crystal  symmetry  system  measured  theory  remark  result
SnPt2S2Se4  Cm  -  -  HSEsol  -  computed width of the largest electronic gap close to E_F 1.039 eV; computed highest occupied to lowest unoccupied eigenvalue gap 1.039 eV
Y2LuAlO6  R-3  Sc substituting for Y, 1 in 8  -  r²SCAN  -  computed width of the largest electronic gap close to E_F 4.663 eV; computed highest occupied to lowest unoccupied eigenvalue gap 4.663 eV
Ga2AlB2As5  R3m  -  -  sX-LDA  -  computed width of the largest electronic gap close to E_F 0.621 eV; computed highest occupied to lowest unoccupied eigenvalue gap 0.621 eV
2H-GaS  -  Sb replacing S, 1 in every 16 substituted  undoped GaS (P63/mmc): band gap = 2.5 eV  DFT-LDA  doubtful  computed width of the largest electronic gap close to E_F 0.935 eV
wurtzite ZnS  P63mc  C replacing Zn, 1 in every 24 substituted  undoped ZnS (2H, P63mc): band gap = 3.91 eV (2 K, gap at Gamma)  HSE  -  computed width of the largest electronic gap close to E_F 1.587 eV; computed highest occupied to lowest unoccupied eigenvalue gap 1.305 eV
Hf2TiSe6  -  vanadium replacing Ti in a sheet, 1 in every 4 substituted  -  HSE12s  doubtful: the moment doesn't fit the electron count, so bands are partly filled on this k-mesh  computed width of the largest electronic gap close to E_F 0.915 eV; computed highest occupied to lowest unoccupied eigenvalue gap 0.000 eV; cell spin magnetic moment 1.715 μB; maximum site-projected spin moment 1.947 μB
SnSe5  C2/m  Si substituting for Sn, 1 in 6  -  HISS  -  computed width of the largest electronic gap close to E_F 1.029 eV; computed highest occupied to lowest unoccupied eigenvalue gap 1.029 eV
double perovskite Ca2CoTeO6  -  Sr replacing Ca, 1 in every 8 substituted  -  HSE  -  computed width of the largest electronic gap close to E_F 3.287 eV; computed highest occupied to lowest unoccupied eigenvalue gap 3.287 eV; cell spin magnetic moment 12 μB; maximum site-projected spin moment 2.696 μB
InGa3Te3Se  P3m1  As replacing Se, 1 in every 4 substituted  -  HSE06+D3(BJ)  -  computed width of the largest electronic gap close to E_F 0.626 eV; computed highest occupied to lowest unoccupied eigenvalue gap 0.000 eV
Bi2Si2O7  C2/m  -  -  SCAN  -  computed width of the largest electronic gap close to E_F 2.590 eV; computed highest occupied to lowest unoccupied eigenvalue gap 2.590 eV
In4GaAlAs6  Pm  -  -  r²SCAN  -  computed width of the largest electronic gap close to E_F 0.369 eV; computed highest occupied to lowest unoccupied eigenvalue gap 0.369 eV
WMo3S4Se4  Imm2  As substituting for S (next to 2 Mo and 1 W), 12.5% As  -  HSE  doubtful: the k-mesh, or the interpolation on it, may be too coarse  computed width of the largest electronic gap close to E_F 0.675 eV; cell spin magnetic moment 0.250 μB; maximum site-projected spin moment 0.044 μB
YLuSc2O6  R3  neutral Sc interstitial, 40-atom supercell  -  r2SCAN+D3(BJ)  -  computed width of the largest electronic gap close to E_F 4.044 eV; computed highest occupied to lowest unoccupied eigenvalue gap 0.000 eV
ScPbIO6  P312  -  -  r2SCAN0  -  computed width of the largest electronic gap close to E_F 4.347 eV; computed highest occupied to lowest unoccupied eigenvalue gap 4.347 eV
Ag3AsO4  P-1  S substituting for O (2-fold site), 1 in 16  undoped Ag3AsO4 (P-43n): band gap = 1.6 eV (powder)  HISS  -  computed width of the largest electronic gap close to E_F 2.217 eV; computed highest occupied to lowest unoccupied eigenvalue gap 2.217 eV
Mg2Zn3SSe4  R3m  Cd replacing Mg (site 2 of 2), 1 in every 8 substituted  -  HSE  -  computed width of the largest electronic gap close to E_F 2.631 eV; computed highest occupied to lowest unoccupied eigenvalue gap 2.631 eV
SnGe5  P21  Sb replacing Ge (site 5 of 5), 1 in every 20 substituted  -  r²SCAN  -  computed width of the largest electronic gap close to E_F 0.307 eV; computed highest occupied to lowest unoccupied eigenvalue gap 0.000 eV
Ga7P6As  R3  -  -  HSE  -  computed width of the largest electronic gap close to E_F 2.242 eV; computed highest occupied to lowest unoccupied eigenvalue gap 2.242 eV
beta-Si3N4  -  Pt replacing Si, 1 in every 18 substituted  undoped Si3N4 (amorphous): band gap = 5.0 eV (approximate value)  HISS  doubtful  computed width of the largest electronic gap close to E_F 2.252 eV
Y3Sc4InN8  R3m  -  -  r²SCAN  -  computed width of the largest electronic gap close to E_F 0.664 eV; computed highest occupied to lowest unoccupied eigenvalue gap 0.664 eV
ordered Ga0.75Al0.25Se  P3m1  -  -  rVV10  -  computed width of the largest electronic gap close to E_F 0.585 eV; computed highest occupied to lowest unoccupied eigenvalue gap 0.585 eV
Sn3PtS8  R-3m  neutral antisite Pt on the S sublattice (next to 3 Sn), 24-atom supercell  -  r2SCAN+D3(BJ)  -  computed width of the largest electronic gap close to E_F 0.790 eV; computed highest occupied to lowest unoccupied eigenvalue gap 0.790 eV
Tl3TaS3Se  R3m  Hg replacing Tl, 1 in every 12 substituted  -  HSE  -  computed width of the largest electronic gap close to E_F 1.177 eV; computed highest occupied to lowest unoccupied eigenvalue gap 0.779 eV; cell spin magnetic moment 1 μB; maximum site-projected spin moment 0.299 μB
Si2CN4  Aea2  -  -  DFT-LDA  -  computed width of the largest electronic gap close to E_F 4.208 eV; computed highest occupied to lowest unoccupied eigenvalue gap 4.208 eV